First-principles data

Crystal, Space group, Functional, Remark, Theoretical band gap [eV], expt.
tetragonal Ac2O2Te, I4/mmm, DD-r2SCANH with spin-orbit coupling, -, 3.25, -
HfTaCN, R3m, r²SCAN, -, 0.00, -
cubic CuAs3 (copper arsenide), Im-3m, r²SCAN, -, 0.00, -
langasite-type La3Ga5ZrO14, -, r²SCAN, -, 4.52, -
trigonal La2O2(CN2), P-3m1, DD-r2SCANH with spin-orbit coupling, -, 5.89, -
rhombohedral RbGeCl3, R3c, HSE06, -, 3.87, "RbGeCl3 (P21/m): optical gap 3.9 eV (powder, UV-visible absorption edge)"
tetragonal TeO2, I41/a, DD-r2SCANH with spin-orbit coupling, -, 4.65, TeO2 (amorphous): optical gap 3.79 eV (UV optical absorption)
CsGaCr2O8, P-3m1, r²SCAN, -, 2.80, -
monoclinic TlAu(CN)4, C2/m, DD-r2SCANH with spin-orbit coupling, -, 6.64, -
GaTeCl, Pnnm, HSE06, -, 3.05, -
K2AuOH, P21/m, HSE06, -, 2.73, -
orthorhombic TlInCl2 (thallium indium chloride), Pmmn, HSE06, -, 2.34, -
orthorhombic Rb2Pt3Se4 (rubidium platinum selenide), Fmmm, HSE06, -, 1.86, -
tetragonal Cu3NbSe4 (copper niobium selenide), I-42m, DD-r2SCANH with spin-orbit coupling, -, 0.62, "Cu3NbSe4 (P-43m): band gap 2.17 eV (powder, diffuse reflectance edge)"
trigonal KZn2ReN4 (potassium zinc rhenium nitride), P3, HSE06, -, 2.75, -
tetragonal CuInBr4 (copper indium bromide), P-42c, HSE06, -, 2.57, -
monoclinic AsTeCl, C2/m, r2SCAN+rVV10, -, 0.28, -
hexagonal Li2Sm2CuAs3 (lithium samarium copper arsenide), P63mc, HSE06, 4f levels left out, 0.24, -
orthorhombic PbIBr, Pnma, HSE06, -, 3.26, -
β-ZrNI, -, HSE06, -, 1.49, -
cubic NaH (sodium hydride), F-43m, GW (G0W0 from r2SCAN), -, 6.32, -
hexagonal Rb4Au3Se3Br, P-6m2, HSE06, -, 2.46, -
monoclinic Hg9O2 (mercury oxide), C2/m, r2SCAN+rVV10, -, 0.00, -
SrMgBiSb, P4/nmm, r²SCAN, -, 0.00, -